{"formula": "rhodium antimonide Rh3Sb2", "sg": "P-6m2", "case": "(20-21)-oriented surface", "xc": "DFT (r2SCAN)", "surface energy [J/m²]": 1.23}
{"formula": "BeAl2SiN4", "sg": "I-42m", "xc": "HSE06 with spin-orbit coupling where it matters, at 300 K", "density-of-states mass of the electrons in HSE06 [mₑ]": 0.38}
{"formula": "LiPd2Tl intermetallic", "sg": "I4/mmm", "xc": "DFT (r2SCAN)", "net moment [μB per atom]": 0.00}
{"formula": "B1 TaC", "xc": "DFT (LDA)", "calculated band gap [eV]": 0.00}
{"formula": "cadmium zinc telluride CdZn4Te5", "sg": "I-4", "case": "neutral tellurium vacancy", "xc": "r2SCANh", "change of the net moment by a vacancy [μB]": 0.00}
{"formula": "Zr2Rh3Pd3 intermetallic", "sg": "Pmmm", "xc": "DFT (r2SCAN)", "density [g/cm³]": 10.80, "energy above competing phases [meV/atom]": 42, "cohesive energy [eV/atom]": 5.76, "states at Fermi level [per eV per atom]": 0.77}
{"formula": "Li2MnSiO4", "sg": "Pmn21", "xc": "DFT (r2SCAN)", "largest atomic moment [μB]": 4.02, "magnetisation [T]": 0.00, "lead of parallel spins over the best other order [meV per magnetic atom]": -9}
{"formula": "Ca2Bi2Se5", "sg": "P-3m1", "xc": "DFT (r2SCAN)", "energy of formation [eV per atom]": -1.26}
{"formula": "ZnInGeAs3", "sg": "Cm", "case": "(010)-oriented surface", "xc": "DFT (r2SCAN)", "adsorption energy of whole H2 in r2SCAN [eV]": -0.05}
{"formula": "PdCd8Zn7Si16P32", "sg": "I-4", "xc": "DFT (r2SCAN)", "energy of formation [eV per atom]": -0.32}
{"formula": "strontium vanadium oxide SrV3O8", "sg": "C2/m", "xc": "hybrid DFT (HSE06)", "energy of formation [eV per atom]": -2.67}
{"formula": "Pb8Ge7VF48", "sg": "P-1", "xc": "Slack's formula on r2SCAN's elastic constants", "lattice thermal conductivity at 300 K by Slack's formula [W/(m K)]": 0.3}
{"formula": "CaZr2N3", "sg": "Pnma", "xc": "DFT (r2SCAN)", "density [g/cm³]": 5.79, "energy above competing phases [meV/atom]": 60, "cohesive energy [eV/atom]": 6.42, "states at Fermi level [per eV per atom]": 0.17}
{"formula": "PdTe7Se32", "sg": "P1", "xc": "hybrid DFT (HSE06)", "calculated band gap [eV]": 0.87}
{"formula": "iridium silicide Ir3Si5", "sg": "P21/c", "case": "aluminum interstitial defect", "xc": "the study of a defect (r2SCAN, against HSE06's band edges)", "defect's formation energy in mid-gap, under the growth that favours it [eV]": 1.38, "interstitial's formation energy in mid-gap, from its element [eV]": 0.94}
{"formula": "ZnSnBi2", "sg": "I-42d", "xc": "hybrid DFT (HSE06)", "calculated band gap [eV]": 0.00}
{"formula": "iridium tin antimonide Ir2SnSb", "sg": "P-6m2", "case": "(21-30)-oriented surface", "xc": "r2SCAN+rVV10", "surface energy [J/m²]": 1.70}
{"formula": "θ-CuAl2", "xc": "DFT (r2SCAN)", "spin polarisation of the current, negative for the minority spin [%]": 0.00, "lowest plasma frequency of any direction [eV]": 8.38, "highest plasma frequency of any direction [eV]": 8.98, "resistivity times mean free path [10⁻¹⁶ Ω m²]": 7.9, "resistivity times mean free path, along the best axis [10⁻¹⁶ Ω m²]": 7.0, "resistivity times mean free path, along the worst axis [10⁻¹⁶ Ω m²]": 8.5}
{"formula": "titanium nickel carbide Ti4NiC2", "sg": "Cmcm", "case": "(130)-oriented surface, treated as non-magnetic", "xc": "DFT (r2SCAN)", "surface energy [J/m²]": 2.11}
{"formula": "MnIr4", "sg": "I4/m", "xc": "DFT (r2SCAN)", "net moment [μB per atom]": 0.00}
{"formula": "niobium oxide Nb4O5", "sg": "P42/nmc", "case": "(201)-oriented surface", "xc": "DFT (r2SCAN)", "remark": "on (201), with the saddle 0.54 eV below the gas", "barrier to splitting gaseous NH3 in r2SCAN [eV]": 0.00}
{"formula": "potassium indium arsenide K3InAs2", "sg": "Ibam", "xc": "HSE06 with spin-orbit coupling", "excess of the least direct gap over the band gap by HSE06 with spin-orbit coupling [eV]": 0.00, "narrowing of HSE06's band gap by spin-orbit coupling [eV]": 0.06}
{"formula": "PdAu2Ga3 intermetallic", "sg": "P21/m", "xc": "DFT (r2SCAN)", "energy of formation [eV per atom]": -0.34}
{"formula": "LaO(O2)", "sg": "Cmcm", "case": "neutral lanthanum vacancy", "xc": "DFT (r2SCAN)", "change of the net moment by a vacancy [μB]": 1.38}
{"formula": "orthorhombic FeS2", "case": "(101)-oriented surface, treated as non-magnetic", "xc": "DFT (r2SCAN)", "surface energy [J/m²]": 0.99}
{"formula": "lanthanum manganese silicide LaMn2Si2", "sg": "I4/mmm", "xc": "DFT (r2SCAN)", "net moment [μB per atom]": 0.00, "experiment": "net moment 0.688 μB/atom (give or take 0.08, the ferromagnetic component of a canted order, at 3 K, by neutron diffraction, on a powder)"}
{"formula": "Fe5Ni2 intermetallic", "sg": "I4/mmm", "xc": "DFT (r2SCAN)", "density [g/cm³]": 8.17, "energy above competing phases [meV/atom]": 35, "cohesive energy [eV/atom]": 4.70, "states at Fermi level [per eV per atom]": 0.64}
{"formula": "BaZrGe3O9", "sg": "P-6c2", "xc": "DFT (r2SCAN)", "net moment [μB per atom]": 0.00}
{"formula": "magnesium tin oxide MgSnO3", "sg": "Cmcm", "case": "(011)-oriented surface", "xc": "DFT (r2SCAN)", "ionization potential [eV]": 6.93}
{"formula": "gallium selenide GaSe2", "sg": "P-1", "xc": "hybrid DFT (HSE06)", "calculated least direct gap [eV]": 1.34, "calculated band gap with spin-orbit coupling [eV]": 1.33}
{"formula": "BiIn2Te3", "sg": "Immm", "case": "interstitial Cl", "xc": "r2SCAN+rVV10", "remark": "with the framework broken", "binding energy of one added Cl atom [eV]": -0.02}
{"formula": "scandium iron silicide Sc2FeSi2", "sg": "C2/m", "case": "(001)-oriented surface, treated as non-magnetic", "xc": "DFT (PBEsol)", "work function [eV]": 3.59}